K3CeP2S8 (P21/c): calculated and measured properties

Volume
- calculated, GGA-PBEsol: 25.63 Å³/atom
- calculated, MACE-MPA-0 (machine-learned potential): 27.56 Å³/atom
- calculated, r²SCAN: 26.84 Å³/atom
- calculated, r²SCAN+rVV10: 25.74 Å³/atom
- experiment: 26.32 Å³/atom (diffraction)